compound & symmetry & system & experiment & theory & remark & result \\
\hline
tetragonal CoFePt₃Ni₃ & No. 115 & - & - & PBE & - & D_calc 13.99 g/cm^3; mean nearest-neighbor separation 2.601 Å; lattice parameter a 3.714 Å; c-axis lattice parameter 7.537 Å; mean distance between the cobalt site and the 12 closest atoms 2.672 Å \\
trigonal Sn₄CuAu₃ & No. 164 & - & - & PBE & - & lattice parameter a 4.359 Å; c-axis lattice parameter 11.00 Å; D_calc 10.36 g/cm^3; mean nearest-neighbor separation 2.765 Å; minimum first-shell coordination distance d_min of Sn 2.795 Å; longest Sn–neighbour distance in the first coordination sphere 2.905 Å \\
tetragonal Ba₃Bi₂O₆ & No. 139 & - & - & MACE-MPA-0 (machine-learned potential) & - & wavenumber of the lowest-lying optical phonon at the Brillouin zone centre (negative if imaginary) 34.05 cm⁻¹ \\
Ge2SnC3 & P3m1 & - & - & MACE-MPA-0 (machine-learned potential) & - & formation enthalpy 0.62 eV per atom \\
tetragonal SO₂ & No. 92 & - & SO2 (Aea2): refractive index = 1.48 (film, at 670 nm, 85 K, two-angle laser interferometry) & PBEsol & - & ε∞ (isotropic average) 2.538; directionally averaged long-wavelength refractive index 1.593; birefringence (ne − no) 0.084 \\
cubic GeS & No. 225 & lattice fixed to that of GeSe & unstrained GeS (orthorhombic, Pnma): band gap = 1.8 eV & HSE06 & - & calculated bandgap 0.48 eV \\
orthorhombic CoPd₂Ni₃ & No. 38 & ε_biax = -3.6% in the (001) plane & - & PBE & - & lattice parameter a 3.617 Å; cell parameter along the b axis 3.613 Å; c-axis lattice parameter 11.17 Å; D_calc 10.19 g/cm^3; mean nearest-neighbor separation 2.487 Å; minimum first-shell coordination distance d_min of Pd 2.556 Å \\
GaAs & - & strained +4.5% in shear between [110] and [001] & unstrained GaAs (F-43m): highest zone-centre phonon = 269.1 cm⁻¹ (polycrystal, 295 K, micro-Raman) & r²SCAN & without LO-TO splitting & maximum zone-center phonon frequency (no LO-TO splitting) 271 cm⁻¹ \\
cubic K₂PtI₆ & - & - & - & r²SCAN & doubtful & reciprocal of the direction-averaged inverse hole effective mass 0.812 m₀ \\
rocksalt GeC & No. 225 & - & - & rSCAN & - & N(E) within ~0.2 eV of EF 0.388 states/eV per atom; average Fermi velocity 7.094 10⁵ m/s; structural energy difference relative to the P63mc form 919.3 meV atom⁻¹ \\
trigonal Zn₂HgS₃ & No. 156 & - & - & MACE-MPA-0 (machine-learned potential) & - & G_VRH 23.01 GPa; Hill-averaged Young's modulus 61.19 GPa; single-crystal elastic constant C11 93.35 GPa; single-crystal elastic constant C12 39.84 GPa; single-crystal elastic constant C13 39.35 GPa; single-crystal elastic constant C33 119.0 GPa \\
W3Ag & P2/m & -1% uniaxial strain along [010] & - & PBE & - & lattice parameter a 2.705 Å; cell parameter along the b axis 4.506 Å; c-axis lattice parameter 5.511 Å; D_calc 16.65 g/cm^3; mean nearest-neighbor separation 2.705 Å; minimum first-shell coordination distance d_min of Ag 2.705 Å \\
monoclinic Sb₈Te₃Se₉ & No. 6 & uniaxial ε_[010] = +1%, ε⊥ = 0 & - & PBE+D3(BJ) & - & elastic strain energy 0.597 meV atom⁻¹; longitudinal stress in uniaxial tension (+) or compression (−) 0.732 GPa \\
tetragonal RhCo₂Pt₃ & No. 123 & - & - & MACE-MPA-0 (machine-learned potential) & - & mean atomic volume 14.1 Å³/atom \\
VNbO4 & Cmmm & +1% biaxial strain in the (010) plane & - & PBEsol & - & net magnetic moment μ 0.31 Bohr magnetons per atom \\
monoclinic Mg₄PdZn & No. 12 & - & - & PBE & - & lattice parameter a 10.66 Å; cell parameter along the b axis 3.323 Å; c-axis lattice parameter 6.665 Å; D_calc 3.987 g/cm^3; mean nearest-neighbor separation 2.769 Å; lattice angle β of the conventional cell 108.4 degrees \\
cubic Sr₂CuSbO₆ & No. 225 & - & - & SevenNet-0 (machine-learned potential) & - & mean atomic volume 12.8 Å³/atom \\
tetragonal BaHf₃O₆ & No. 123 & - & - & PBE & - & formation enthalpy -2.70 eV per atom \\
monoclinic SiGe & No. 6 & - & - & BLYP & doubtful: it includes the strain energy of another functional's geometry & formation enthalpy 0.07 eV per atom \\
monoclinic Al₂Ga₆Te₃Se₃S₂ & No. 6 & under 1.5 GPa & - & PBE+D3(BJ) & - & calculated Eg^dir 0.766 eV \\
tetragonal Pb₂HfRuO₆ & No. 87 & ε_biax = +1.2% in the (110) plane & - & PBEsol & - & N(E) within ~0.2 eV of EF 0.301 states/eV per atom; spin polarisation in the vicinity of the Fermi level -88.00 %; maximum spin magnetic moment on a single atom 1.354 μB; elastic strain energy 4.163 meV atom⁻¹; direction-averaged in-plane stress σip (positive for tension) 4.512 GPa \\
Ruddlesden–Popper Li₂SrNb₂O₇ & No. 139 & ε_biax = -3% in the (001) plane & unstrained Li2SrNb2O7 (I4/mmm): volume = 11.76 Å³/atom (diffraction) & PBEsol & - & mean atomic volume 11.5 Å³/atom \\
monoclinic In₄GaAlP₆ & No. 6 & uniaxial ε_[100] = +3%, ε⊥ = 0 & - & PBE & - & elastic strain energy 7.818 meV atom⁻¹; longitudinal stress in uniaxial tension (+) or compression (−) 3.386 GPa \\
rhombohedral InGa₂AlS₆ & No. 146 & - & - & PBEsol & - & reciprocal of the direction-averaged inverse hole effective mass 0.608 m₀ \\